Calculated properties

When 2H-GaP is calculated with PBE, the a is 3.882 angstrom, the lattice constant c is 6.395 angstrom, the crystallographic density D$_x$ is 4.008 g/cc, the mean nearest-neighbor separation is 2.381 angstrom, the shortest center-to-vertex distance in the P coordination polyhedron is 2.381 angstrom and the distance from phosphorus to the furthest atom in its first coordination sphere is 2.392 angstrom. In the lab, GaP (F-43m) shows a density of 4.14 g/cm³. In the lab, GaP (P63mc) shows a = 3.839, c = 6.34 Å (nanostructure, powder X-ray diffraction).